Compound	Space group	Method	Length of lattice vector a [angstrom]	Unit-cell edge length c [angstrom]	Crystal density [g/cm³]	Average nearest-neighbor distance ⟨dNN⟩ [angstrom]	experiment
NaMnAs	P4/nmm, no. 129	GGA-PBEsol	4.029	7.032	4.447	2.665	a = 4.213, c = 7.096 Å (high-resolution X-ray diffraction), density = 4.09 g/cm³ (Cu2Sb type, measured density)